Computed values

[HSE06] F6 Os1 Rb1 [R-3]: mass density = 4.624 g/cm3, mean nearest-neighbour (NN) spacing = 2.024 Å, lattice constant a = 7.837 Å, c = 7.893 Å, avg. NN distance at the Rb site (12 neighbors) = 3.127 Å [measured: a = 7.64 Å (powder X-ray diffraction)]